Calculated properties

Calculations on PbSnMg₂S₂Se₂ (Cm) with DFT-PBEsol yield a ΔHf of -0.88 eV/atom.
With DFT (LDA), we obtain for Sn₂S₃ (R-3m) a ΔHf of -0.48 eV/atom. As measured, Sn2S3 (Pnma) has a formation enthalpy of -254 kJ/mol (at 298 K, by Knudsen effusion).
With DFT (LDA), we obtain for CoMg₅ (P4/mmm) a ΔHf of 0.07 eV/atom.
Calculations on AlSbO₃ (R3m) with DFT-HSE06 yield a ΔHf of -2.13 eV/atom.